First-principles data

DFT-LDA predicts that ordered Ge2.5Si0.5N4 (I-4) (+3% (001) biaxial strain) has a calculated minimum vertical band gap of 1.547 eV. GGA-PBEsol gives lithium zinc niobate (P4_122) (+1.6% strain applied along the [001] axis) a calculated minimum vertical band gap of 2.960 eV. PBE0 predicts that zinc-blende BP (F-43m) (-1.2% biaxial strain in the (110) plane) has a calculated minimum vertical band gap of 4.890 eV. Measurements on BP (F-43m) find a smallest direct gap of 4.25 eV (film, photo- and electroreflectance). GGA-PBE gives TiNiSi (F-43m) a calculated minimum vertical band gap of 1.315 eV. B3LYP predicts that ordered Sn0.375Si0.625 (P-43m) (+1.2% strain applied along the [111] axis) has a calculated minimum vertical band gap of 1.732 eV. PBE+D3(BJ) predicts that ilmenite-type ZnGeO3 (R-3) (+2% uniaxial strain along [1-100]) has a calculated minimum vertical band gap of 2.056 eV. PBE0@PBE predicts that La3AlO6 (P3m1) has a calculated minimum vertical band gap of 5.028 eV. HSE06@PBE predicts that M'-type yttrium orthotantalate has a calculated minimum vertical band gap of 6.379 eV. Measurements on YTaO4 (C2/c) find an optical gap of 5.0 eV (single crystal, absorption edge from Tauc plots of polarized transmittance). HSEsol predicts that ScAlBN3 (P3m1) has a calculated minimum vertical band gap of 4.012 eV. HSEsol gives a sheet of ordered HfS0.5Se1.5 a calculated minimum vertical band gap of 1.396 eV. HSE06@PBE predicts that In5GaAs2P4 (P1) (-3% uniaxial strain along [010]) has a calculated minimum vertical band gap of 1.079 eV. PBE0 gives strontium titanium oxide (P6_3/mmc) ((0001) plane strained biaxially by +3.6%, remaining dimensions unchanged) a calculated minimum vertical band gap of 3.937 eV. Measurements on unstrained SrTiO3 (cubic perovskite) find a smallest direct gap of 3.75 eV (298 K, Gamma-Gamma). HSEsol predicts that Pb3Hg2S3Se2 (R3m) has a calculated minimum vertical band gap of 0.876 eV. RPBE predicts that Ga2AlAs3 (P63mc) has a calculated minimum vertical band gap of 0.663 eV. B3LYP gives Ge2Sc2Te5 (P-3m1) (+0.75% strain applied along the [0001] axis) a calculated minimum vertical band gap of 1.575 eV. GGA-PBE gives Li8HfO6 (R-3) a calculated minimum vertical band gap of 5.704 eV.